At the hybrid DFT (HSE06) level, In2ZrTi (P4mm) shows a cell volume per atom of 21.8 Å³ per atom.
Experiment gives HgTe (F-43m) a volume of 33.50 Å³/atom (diffraction). At the PET-MAD-S 1.6 (machine-learned potential) level, zinc-blende HgTe shows a cell volume per atom of 35.6 Å³ per atom.
According to vdW-DF3-opt1, WRu2Zn (P4/mmm) has a cell volume per atom of 14.0 Å³ per atom.
According to DFT-PBEsol, CsRbPdH4 (P-4n2) has a cell volume per atom of 22.0 Å³ per atom.
At the DFT (r2SCAN) level, K2ZrBr5I (I4mm) shows a cell volume per atom of 36.0 Å³ per atom.
As measured, unstrained SiO2 (Cc) has a volume of 14.74 Å³/atom (diffraction). At the mBEEF level, SiO2 (Cc) (+1.6% biaxial strain in the (010) plane) shows a cell volume per atom of 15.8 Å³ per atom.
According to SevenNet-0 (machine-learned potential), Cd2Sn3O8 (C2/m) (at 4.5 GPa) has a cell volume per atom of 13.6 Å³ per atom.
At the PET-OMAD-S (machine-learned potential) level, Na4KH5 (R-3m) shows a cell volume per atom of 15.2 Å³ per atom.
According to hybrid DFT (HSE06), Ta2WSi6 (C222) has a cell volume per atom of 14.0 Å³ per atom.
In the lab, unstrained TaB2 (P6/mmm) shows a volume of 8.81 Å³/atom (diffraction). At the DFT (r2SCAN) level, hexagonal TaB2 (+2.4% biaxial strain in the (10-10) plane) shows a cell volume per atom of 9.4 Å³ per atom.
According to DFT (r2SCAN), AgTlSTe (I2_12_12_1) has a cell volume per atom of 30.0 Å³ per atom.
At the BEEF-vdW level, SnPtS3Se (Pm) shows a cell volume per atom of 24.3 Å³ per atom.
At the PET-OMat-S (machine-learned potential) level, InGa3P3Sb (P3m1) (-0.8% biaxial strain in the (11-20) plane) shows a cell volume per atom of 24.2 Å³ per atom.
According to hybrid DFT (HSE06), BeZnS2 (Pmc2_1) has a cell volume per atom of 16.9 Å³ per atom.
At the r²SCAN+D3(BJ)-ATM+SOC level, Mg4PtCu (I422) shows a cell volume per atom of 17.8 Å³ per atom.
At the SG4 level, CaMgAu2 (C2/m) shows a cell volume per atom of 21.2 Å³ per atom.
At the DFT (LDA) level, HfNi2Si2 (Fmmm) shows a cell volume per atom of 12.9 Å³ per atom.
According to DFT-PBEsol, Zr5Hg (P4/mmm) has a cell volume per atom of 21.8 Å³ per atom.
According to DFT (r2SCAN), HfTiP (P4/nmm) has a cell volume per atom of 16.0 Å³ per atom.
At the DFT (r2SCAN) level, ScCuGa2 (R-3m) shows a cell volume per atom of 16.8 Å³ per atom.
At the r²SCAN+SOC level, Cu3Sc3SiSe8 (P-4) shows a cell volume per atom of 24.6 Å³ per atom.
At the HSE03 level, Ta2CuPdAl2 (C2/m) shows a cell volume per atom of 15.0 Å³ per atom.
According to DFT-PBEsol, Ba2Mg2Al (C2/m) has a cell volume per atom of 33.8 Å³ per atom.
According to DFT (r2SCAN), Sr2Co6Al3Ga (P-6m2) has a cell volume per atom of 16.4 Å³ per atom.